- NiSn4 (space group No. 68): PBE calculated band gap E_g 0.0 eV
- Ni3Ag3GaBi (space group No. 25), at a pressure of 5 GPa: PET-OMat-S (machine-learned potential) V/N 16 Å3/atom
- wurtzite CuCl (space group P63mc), -1% uniaxial strain along [1-100]: GFN1-xTB (tight binding) V/N 21 Å3/atom [expt.: unstrained CuCl (P63mc): volume 21.25 Å³/atom (diffraction)]
- SeO2 (space group No. 136): PBE (remark: doubtful) density of states within about 0.2 eV of the Fermi energy 0.029 states/eV per atom
- Zn2STe (space group P3m1), P3m1 order with 12% unlike pairs: PBE crystal density 4.910 g/cc, average nearest-neighbor distance 2.467 Å, lattice parameter a 4.109 Å, lattice constant c 26.87 Å
- KAgSiF6 (space group No. 216): PBE+D3(BJ) electron band mass 0.58 m_0
- 2H-WSe2 (space group P63/mmc), -1% biaxial strain in the (0001) plane: LDA calculated band gap E_g 0.8 eV [expt.: unstrained WSe2 (2H, P63/mmc): band gap 1.2 eV]
- CdZn2S3 (space group No. 44), (100) plane strained biaxially by +1%, remaining dimensions unchanged: PBE average nearest-neighbor distance 2.407 Å, shortest S–neighbor distance in the first coordination shell 2.374 Å, maximum distance from S to its first-shell neighbors 2.582 Å
- ordered Zr0.5Hf0.5O2 (space group No. 4): LDA (remark: doubtful) m_h* (harmonic average over directions) 2.801 m_0
- MnFeNi2P2 (space group No. 31), +1% [100] uniaxial strain: PBE lattice parameter a 3.528 Å, b 5.640 Å, lattice constant c 6.725 Å, crystal density 7.199 g/cc, average nearest-neighbor distance 2.214 Å, shortest Mn–neighbor distance in the first coordination shell 2.277 Å
- ordered Ge1.5Si1.5N4 (space group No. 6), -1% isotropic strain within the (010) plane: PBEsol maximum distance from N to its first-shell neighbors 1.854 Å, out-of-plane strain normal to (010) 0.481 %
- ordered Na0.5Li0.5S (space group No. 156): PBEsol+D3(BJ) ΔH_f -1.0 eV per atom
- Ni3Ag2Cu3In4 (space group P3m1): PBEsol V/N 15 Å3/atom
- Pb2SnTiO6 (space group No. 25): PBEsol electron band mass 0.60 m_0
- ordered Si0.5Sn0.5 (space group No. 225): PW91 density of states within about 0.2 eV of the Fermi energy 0.549 states/eV per atom, mean Fermi velocity ⟨v_F⟩ 12.82 10⁵ m/s, modulus of rigidity (Hill average) 23.20 GPa, E_Hill 61.99 GPa, energy relative to the P3m1 phase 219.9 meV per atom, Poisson's ratio (Voigt–Reuss–Hill average) 0.336
- cristobalite-like GeSe2 (space group No. 122), -2.4% axial strain along [100] at fixed cross-section: PBEsol calculated E_g^dir 1.566 eV [expt.: unstrained GeSe2 (P21/c): band gap 2.5 eV (crystalline)]